We ran PBEsol on magnesium boronitride (P4/mmm, no. 123) (+2.4% uniaxial strain along [110]) and found that its lowest optical-branch frequency at the BZ center (negative for an imaginary mode) is 139.1 cm^-1, its orientation-averaged phonon thermal conductivity at 300 K is 12.14 W m-1 K-1, its κL perpendicular to c at 300 K is 14.14 W m-1 K-1, its lattice thermal conductivity in the c direction at 300 K is 8.155 W m-1 K-1 and its average lattice thermal conductivity of the isotopically pure crystal at 300 K is 12.41 W m-1 K-1.
We ran HSE06 on zinc-blende BP (F-43m) and found that its computed Eg^dir is 4.383 eV. As measured, BP (F-43m) has a smallest direct gap of 4.25 eV (film, photo- and electroreflectance).
We ran r2SCAN on Hg5SSeTe3 (R3m) (-2% uniaxial strain along [0001]) and found that its mean transverse strain ε_trans is 0.634 %.
We ran LDA on scandium orthoniobate (C2/m, no. 12) (remark: doubtful) and found that its hole effective mass (harmonic mean over directions) is 5.215 m_e.
When Al3BP3Sb (Amm2, no. 38) is calculated with HSE06, the volume per atom is 19.9 Å³ per atom.
We ran HSE06+D3 on elemental fluorine (R-3m, no. 166) (at 1.5 GPa) (remark: without LO-TO splitting) and found that its top zone-centre optical mode is 1105 cm^-1.
When iron monoboride (Cmcm, no. 63) (+2.4% biaxial strain in the (001) plane) is calculated with HSE06, the computed band-gap energy is 0.00 eV. Measurements on unstrained FeB (Pnma) find a band gap of 0 eV (a metal, no gap).
We ran vdW-DF-C09 on Sn2Se3S (Fmm2) and found that its volume per atom is 25.1 Å³ per atom.
When MgSeTe3Zn3 (Amm2, no. 38) is calculated with optB88-vdW, the volume per atom is 29.0 Å³ per atom.
We ran HSE06 on Bi4GeTe7 (P-3m1, no. 164) and found that its computed Eg^dir is 0.951 eV. Experiment gives it a band gap of 0.22 eV (0 K, intrinsic conductivity against temperature).
We ran MACE-MPA-0 (machine-learned potential) on CuO2P2Y2Zn (P-4m2, no. 115) and found that its bulk modulus B is 106 GPa.
When FeRuScZr (F-43m, no. 216) (-2.25% biaxial strain in the (001) plane) is calculated with r2SCAN (remark: without LO-TO splitting), the top zone-centre optical mode is 284 cm^-1.